{"formula": "Ti₂Mo₄CoAl", "sg": "R-3m", "case": "(02-21)-oriented surface", "xc": "DFT-r2SCAN", "surface energy per unit area [J/m2]": 2.73}
{"formula": "Nd₅NSe₄", "sg": "P-1", "xc": "DFT-r2SCAN", "shear elastic modulus [GPa]": 45, "Young's modulus [GPa]": 114}
{"formula": "SrZr₄N₅", "sg": "C2/m", "xc": "DFT-r2SCAN", "mean specific surface energy of the Wulff polyhedron [J/m2]": 1.19, "Wulff area ratio A_{hkl}/A_total for the dominant form [%]": 61, "flatness of the Wulff construction": 1.08, "equilibrium crystal shape (ECS) elongation": 1.05, "sphericity of the Wulff shape": 0.84, "formation energy of a 5 nm nanoparticle [eV atom⁻¹]": -1.596}
{"formula": "KB₄O₆", "sg": "R-3", "xc": "DFT-r2SCAN", "mean specific surface energy of the Wulff polyhedron [J/m2]": 0.32, "Wulff area ratio A_{hkl}/A_total for the dominant form [%]": 53, "flatness of the Wulff construction": 2.84, "equilibrium crystal shape (ECS) elongation": 1, "sphericity of the Wulff shape": 0.75, "formation energy of a 5 nm nanoparticle [eV atom⁻¹]": -2.427}
{"formula": "Gd6MoO12", "sg": "R-3", "xc": "DFT-r2SCAN", "mean specific surface energy of the Wulff polyhedron [J/m2]": 0.86, "Wulff area ratio A_{hkl}/A_total for the dominant form [%]": 70, "flatness of the Wulff construction": 1.06, "equilibrium crystal shape (ECS) elongation": 1, "sphericity of the Wulff shape": 0.85, "formation energy of a 5 nm nanoparticle [eV atom⁻¹]": -3.343}
{"formula": "Mo7Si15BAsO48", "sg": "P1", "xc": "r2SCAN+U", "remark": "the magnetic order is undecided", "maximum on-site magnetic moment [μ_B]": 1.06, "μ_0M_s [T]": 0.03, "energetic preference for ferromagnetism over the lowest-lying alternative ordering [meV per magnetic atom]": -6}
{"formula": "CaMg₃CdTe₅", "sg": "P2₁", "xc": "r2SCAN+rVV10", "computed bandgap energy [eV]": 2.76}
{"formula": "Sc₅Co₄Ni₄Si₂", "sg": "I4₁/a", "xc": "DFT-r2SCAN", "K0 [GPa]": 141}
{"formula": "LiMnPd₂", "sg": "Fm-3m", "case": "(3 3 1)-oriented surface", "xc": "DFT-r2SCAN", "surface energy per unit area [J/m2]": 1.41}
{"formula": "norbergite-type Al₃BO₆", "xc": "DFT-r2SCAN", "atomic volume [Å^3/atom]": 8.2}
{"formula": "Nb4W2AgBi", "sg": "Cmcm", "xc": "DFT-r2SCAN", "atomic volume [Å^3/atom]": 19.6}
{"formula": "Y4SiN4", "sg": "Cmcm", "xc": "DFT-r2SCAN", "formation energy [eV atom⁻¹]": -1.64}
{"formula": "TiTaAuN", "sg": "P-3m1", "xc": "DFT-PBEsol", "formation energy [eV atom⁻¹]": -1.00}
{"formula": "Sm₂IrB₃", "sg": "P6/mmm", "case": "(20-21)-oriented surface", "xc": "DFT-r2SCAN", "work function [eV]": 3.41}
{"formula": "hexagonal InGaO3", "sg": "P63/mmc", "case": "(10-12) surface", "xc": "DFT-r2SCAN", "surface energy per unit area [J/m2]": 1.42}
{"formula": "Ba₂₄UMo₇O₄₈", "sg": "P-1", "xc": "r2SCANh", "formation energy [eV atom⁻¹]": -2.84}
{"formula": "HfZnAlGe", "sg": "Pmmm", "case": "(1 1 0)-oriented surface", "xc": "DFT-r2SCAN", "surface energy per unit area [J/m2]": 1.13}
{"formula": "Ag8Mg3PdSi4Se16", "sg": "P-4m2", "case": "no spin", "xc": "HSEsol", "atomic volume [Å^3/atom]": 24.2}
{"formula": "Pb₂Al₆SnSi₆O₂₄", "sg": "P-3", "xc": "DFT-r2SCAN", "shear elastic modulus [GPa]": 41, "Young's modulus [GPa]": 109}
{"formula": "Nd₂CoNiSi₂", "sg": "P-4m2", "xc": "r2SCAN+rVV10", "remark": "4f levels left out", "computed bandgap energy [eV]": 0.00}
{"formula": "Cs₃Ga₇Si₆Sb₄", "sg": "F-43m", "xc": "r2SCAN+rVV10", "K0 [GPa]": 55}
{"formula": "SrSi₂", "sg": "P6/mmm", "xc": "DFT-r2SCAN", "formation energy [eV atom⁻¹]": -0.36, "expt.": "SrSi2 (I41/amd): formation enthalpy -120.9 kJ/mol (298 K, Knudsen effusion mass spectrometry and weight loss)"}
{"formula": "Ge3SiO8", "sg": "P-421m", "xc": "DD-r2SCANH with spin-orbit coupling", "computed bandgap energy [eV]": 5.81}
{"formula": "Zr3O", "sg": "Imma", "xc": "DFT-r2SCAN", "formation energy [eV atom⁻¹]": -1.51}